Computed values

- K2HfHF5 [Amm2], at 16 GPa: DFT-HSE06 relative volume change -16.83 %
- SrPbHfNbO₆ [P4/nmm]: DFT-r2SCAN volume per atom 14 Å³/atom
- lanthanum platinum arsenide (La₂PtAs₂) [P6₃/mmc]: DFT-r2SCAN length of lattice vector a 4.375 Å, cell parameter along the c axis 15.33 Å, ρ 8.137 g/cm³, ⟨d_NN⟩ 2.874 Å, minimum distance from La to its nearest neighbors 3.105 Å, maximum distance from La to its first-shell neighbors 3.238 Å
- gold nickel sulfide (AuNiS₂) [C2/c]: DFT-r2SCAN length of lattice vector a 14.33 Å, cell length b 3.449 Å, cell parameter along the c axis 5.846 Å, ρ 7.740 g/cm³, ⟨d_NN⟩ 2.259 Å, conventional unit cell angle β 108.3 degrees
- ordered Mg₀.₇₅Zn₀.₂₅O [Pmmm], biaxial ε_∥ = -1%, (100) plane: DFT-PBEsol static ε_r 12
- BaPb2Te3 [P-3m1]: DFT-r2SCAN E_form -1.0 eV atom⁻¹
- Cu₃TaS₃Te [R3m], -2% axial strain in the [11̄00] direction: DFT-PBEsol computed electronic band gap 1.5 eV
- zinc manganese titanium oxide (ZnMn₂TiO₆) [R3], biaxial ε_∥ = -1.5%, (0001) plane: DFT-HSE06 length of lattice vector a 4.951 Å, cell parameter along the c axis 14.25 Å, ρ 5.253 g/cm³, ⟨d_NN⟩ 1.899 Å, minimum distance from Mn to its nearest neighbors 1.861 Å, maximum distance from Mn to its first-shell neighbors 2.250 Å
- Cr₂OSBr₂ [Pmmn]: r2SCAN+rVV10 volume per atom 20 Å³/atom
- scandium tantalum oxide (ScTa₃O₉) [Pnma]: DFT-PBEsol S-wave velocity of the polycrystalline material 3.187 km/s, elastic Debye temperature θ_D 473.4 K
- intermetallic NbMnRuGa [F4̄3m]: DFT-PBEsol E_form -0.3 eV atom⁻¹
- La2LuSn2 [Immm]: OFR2 (remark: doubtful: it includes the strain energy of another functional's geometry) E_form -0.7 eV atom⁻¹
- GdAuOSe [P4/nmm]: PBEsol+SOC maximum atom-resolved spin moment 6.724 μ_B, magnitude of the largest atomic orbital magnetic moment 0.024 μ_B
- intermetallic Rh₈Ag [I4/mmm]: DFT-PBEsol density of electronic states g(E) within roughly 0.2 eV on either side of the Fermi level 1.447 states/eV per atom
- BaSbO3 [C2/m], +1.5% uniaxial strain along [001]: DFT-r2SCAN computed min. direct gap 1.995 eV [lab value: unstrained BaSbO3 (breathing-distorted cubic perovskite, Fm-3m): smallest direct gap 2.54 eV (powder, 300 K, diffuse reflectance spectroscopy)]
- sodium aluminum tantalum oxide (NaAl₂TaO₆) [R3̄]: DFT-HSE06 computed electronic band gap 6.1 eV
- Ca2Pd6Ga [C2/m], +1% uniaxial strain along [100]: DFT-HSE06 computed electronic band gap 0.0 eV
- intermetallic Y₃Ir [Cmcm], P = 6 GPa: DFT-r2SCAN length of lattice vector a 3.843 Å, cell length b 11.72 Å, cell parameter along the c axis 8.839 Å, ρ 7.653 g/cm³, ⟨d_NN⟩ 2.842 Å
- LaSeH [P6̄m2]: DFT-PBEsol electron effective mass 0.32 m_e
- Ge₂SnSeTe₂ [Immm]: DFT-r2SCAN (remark: doubtful: it includes the strain energy of another functional's geometry) E_form -0.1 eV atom⁻¹
- intermetallic CeGa [Cmcm]: DFT-PBEsol magnetization M 0.5 μB/atom
- yttrium scandium aluminum nitride (Y₂ScAlN₄) [Pmm2]: revTPSS (remark: doubtful: it includes the strain energy of another functional's geometry) E_form -1.6 eV atom⁻¹
- intermetallic Fe₂In₃ [P3̄m1]: MACE-MPA-0 (machine-learned potential) wavenumber of the lowest-lying optical phonon at the Brillouin zone centre (negative if imaginary) 76.23 cm-1
- monoclinic AgCNS, -1.5% axial strain in the [100] direction: N12-SX computed min. direct gap 3.740 eV
- intermetallic Nb₂Co₅NiAl₄ [I4/mmm]: PET-OMat-S (machine-learned potential) wavenumber of the lowest-lying optical phonon at the Brillouin zone centre (negative if imaginary) 117.6 cm-1
- calcium bismuth zirconium oxide (CaBi₂ZrO₆) [R3]: DFT-r2SCAN (remark: doubtful) hole effective mass m_h* harmonically averaged over directions 2.999 m_e
- Rb2TiWN4 [I-4]: DFT-PBEsol hole effective mass m_h* harmonically averaged over directions 0.676 m_e
- intermetallic AuTl [Pnma]: DFT-HSE06 volume per atom 24 Å³/atom
- Pb₄SSe₂Te [P4̄m2]: MACE-MPA-0+D3(BJ) (machine-learned potential) (remark: doubtful: it relaxed to a cell whose proportions differ from the given one's by over 8%) wavenumber of the lowest-lying optical phonon at the Brillouin zone centre (negative if imaginary) -29.41 cm-1
- lead(IV) sulfide [I4/mcm]: GW (G₀W₀@r2SCAN) computed electronic band gap 0.7 eV
- A15 V₃Co, biaxial ε_∥ = +1%, (110) plane: HISS computed electronic band gap 0.0 eV
- Cu₃Te₆BrCl₂ [P1]: DFT-PBEsol volume per atom 25 Å³/atom